DFT results

CsSnF5 (space group No. 123) | r2SCAN | volume 21 Å³ per atom
K3Sc2PaSe6 (space group No. 12) | r2SCAN+rVV10 | volume 27 Å³ per atom
BaNi2Sn2 (space group C2/m) | r2SCAN | volume 23 Å³ per atom
Y2Pt4Ga3Si (space group No. 115) | r2SCAN | volume 18 Å³ per atom
WCoNi6 (space group Fmmm) | r2SCAN | volume 11 Å³ per atom
Ga3HfCl7 (space group No. 8) | r2SCAN+rVV10 | volume 27 Å³ per atom
MgPd3Au3 (space group No. 176) | r2SCAN | volume 16 Å³ per atom
Sc3GeC (space group No. 63) | r2SCAN | volume 18 Å³ per atom
Sr4AgZn3 (space group No. 25) | r2SCAN | volume 32 Å³ per atom
KLi3Mn4F12 (space group No. 204) | r2SCAN+U | volume 12 Å³ per atom
BaAgGa2Al (space group No. 119) | r2SCAN | volume 23 Å³ per atom
Mn2CrGa (space group No. 225) | r2SCAN | volume 14 Å³ per atom
BaPtAuZn2 (space group I4mm) | r2SCAN | volume 22 Å³ per atom
CaYPt2 (space group Amm2) | r2SCAN | volume 22 Å³ per atom
BaLaAuTe3 (space group No. 11) | r2SCAN+rVV10 | volume 35 Å³ per atom
CaMg9Au3 (space group No. 12) | r2SCAN | volume 21 Å³ per atom
V32N3 (space group No. 10) | r2SCAN | volume 13 Å³ per atom
EuSnF7 (space group No. 14) | r2SCAN | volume 15 Å³ per atom; vs lab value: EuSnF7 (P21): volume = 15.08 Å³/atom (293 K, diffraction)
Sc2Se2S (space group No. 12) | r2SCAN | volume 23 Å³ per atom
AgIn2Te4 (space group No. 82) | r2SCAN+rVV10 | volume 33 Å³ per atom
YCu6Ga4 (space group No. 187) | r2SCAN | volume 15 Å³ per atom
VS2Cl2 (space group C2/m) | r2SCAN+rVV10 | volume 21 Å³ per atom
Ti4Pt2Ga5 (space group No. 10) | r2SCAN | volume 16 Å³ per atom
Cs2PoBr4Cl2 (space group No. 139) | r2SCAN+rVV10 | volume 35 Å³ per atom
Pr2Pd2Pb (space group No. 127) | r2SCAN | volume 25 Å³ per atom; vs lab value: volume = 23.81 Å³/atom (diffraction)
CsSi (space group No. 142) | r2SCAN | volume 38 Å³ per atom; vs lab value: CsSi (P-43n): volume = 38.53 Å³/atom (293 K, diffraction)
C13H18N2OS (space group No. 9) | r2SCAN+rVV10 | volume 9 Å³ per atom
RbHg2InCl8 (space group No. 2) | r2SCAN+rVV10 | volume 28 Å³ per atom
HoSbBr6 (space group C2) | r2SCAN+rVV10 | volume 34 Å³ per atom
InSn4As5 (space group No. 160) | r2SCAN+rVV10 | volume 32 Å³ per atom
Ti2AuGa2 (space group No. 127) | r2SCAN | volume 16 Å³ per atom
Sc2CoAs (space group Amm2) | r2SCAN | volume 18 Å³ per atom